Calculated properties

DFT-r2SCAN run on spinel MnCr₂S₄ (space group Fd3̄m) finished: calculated E_g (direct) = 1.48 eV
DFT-HSE06 run on Sr₂LaTaO₆ (space group R3̄) finished: calculated E_g (direct) = 5.48 eV, density ρ = 6.46 g/cm3, E_compound − E_competing phases = 27 meV/atom
r²SCAN+U run on CoB2O4 (space group C2/c) finished: calculated E_g (direct) = 3.18 eV
DFT-HSE06 run on Hg4CdO5 (space group C2) finished: calculated E_g (direct) = 1.45 eV
DFT-r2SCAN run on CsCuAu2Te2 (space group Cccm) finished: calculated E_g (direct) = 1.34 eV
DFT-r2SCAN run on Pd₃F₈ (space group C2/m) finished: calculated E_g (direct) = 0.57 eV
DFT-HSE06 run on lanarkite (Pb₂O(SO₄)) finished: calculated E_g (direct) = 4.48 eV
DFT-HSE06 run on K₂Zn₃SiAs₄ (space group C222) finished: calculated E_g (direct) = 1.01 eV
HSEsol run on Sc2IBr2 (space group C2/m) finished: calculated E_g (direct) = 1.24 eV, density ρ = 4.03 g/cm3, E_compound − E_competing phases = 11 meV/atom
DFT-HSE06 run on K2PtBr6 (space group R-3) finished: calculated E_g (direct) = 2.23 eV
DFT-HSE06 run on SrIn₂S₄ (space group Fddd) finished: calculated E_g (direct) = 3.22 eV
r²SCAN+U run on Ba₆Mo₂Tc₃O₁₈ (space group R3̄m) finished: calculated E_g (direct) = 1.19 eV
DFT-r2SCAN run on Sb₄Si₃S₁₂ (space group P4̄3m) finished: calculated E_g (direct) = 1.92 eV
DFT-HSE06 run on Li₂ZrI₆ (space group P3̄1m) finished: calculated E_g (direct) = 2.37 eV
r²SCAN+U run on SrLa2Fe2O7 (space group I4mm) finished: calculated E_g (direct) = 2.72 eV
DFT-HSE06 run on M-YTaO₄ (space group C2/c) finished: calculated E_g (direct) = 5.91 eV; vs observed: band gap 5.0 eV (transmittance)
DFT-HSE06 run on Cu₄Mg₅S₇ (space group P3̄m1) finished: calculated E_g (direct) = 2.68 eV
HSEsol run on KAg₃Te₂ (space group P3̄m1) finished: calculated E_g (direct) = 2.51 eV, density ρ = 5.05 g/cm3
r²SCANh run on BaZnGe₂S₆ (space group P1) finished: calculated E_g (direct) = 3.75 eV, density ρ = 3.81 g/cm3, E_compound − E_competing phases = 10 meV/atom
r²SCAN+U run on BaCrF4 (space group Cmc21) finished: calculated E_g (direct) = 2.08 eV
HSE06+D3 run on Tl₂S (space group P3̄) finished: calculated E_g (direct) = 1.23 eV, calculated band gap with SOC = 0.79 eV, density ρ = 8.83 g/cm3, E_compound − E_competing phases = -78 meV/atom; vs observed: Tl2S (R-3): band gap 1.0 eV (approximate), band gap 1.2 eV, density 8.39 g/cm³ (298 K)
r²SCAN+rVV10 run on rhombohedral KNbO₃ (space group R3m) finished: calculated E_g (direct) = 3.53 eV
r²SCANh run on Ag₃PS₄ (space group R3) finished: calculated E_g (direct) = 2.65 eV, density ρ = 4.67 g/cm3, E_compound − E_competing phases = 65 meV/atom; vs observed: Ag3PS4 (Pmn21): optical gap 2.43 eV (at room temperature, by diffuse reflectance)
PBE+U run on NiReF₆ (space group R3̄) finished: calculated E_g (direct) = 2.09 eV
DFT-HSE06 run on Cs2LiLuCl6 (space group Fm-3m) finished: calculated E_g (direct) = 6.72 eV
DFT-HSE06 run on LaBi2O4I (space group P4/mmm) finished: calculated E_g (direct) = 2.54 eV
DFT-HSE06 run on Cs₂PtTe₂ (space group Cmcm) finished: calculated E_g (direct) = 0.94 eV
DFT-HSE06 run on LaCuZnAs₂ (space group P3m1) finished: calculated E_g (direct) = 1.08 eV
DFT-HSE06 run on CsBrCl₂ (space group R3̄m) finished: calculated E_g (direct) = 3.88 eV
r²SCAN0 run on cubic perovskite CsMgCl₃ finished: calculated E_g (direct) = 7.09 eV, density ρ = 3.38 g/cm3, E_compound − E_competing phases = 26 meV/atom; vs observed: CsMgCl3 (P63/mmc): band gap 8.5 eV; CsMgCl3 (hexagonal, CsNiCl3 type, P63/mmc): density 3.07 g/cm³ (single crystal, directly measured density)
DFT-r2SCAN run on Tl₂Hg₃Te₄ (space group C2/c) finished: calculated E_g (direct) = 1.15 eV; vs observed: optical gap 0.9 eV (at an unstated temperature)
DFT-r2SCAN run on HfSe₂ (space group P4₂/mnm) finished: calculated E_g (direct) = 0.37 eV; vs observed: HfSe2 (1T, P-3m1): smallest direct gap 2.02 eV (reflectivity)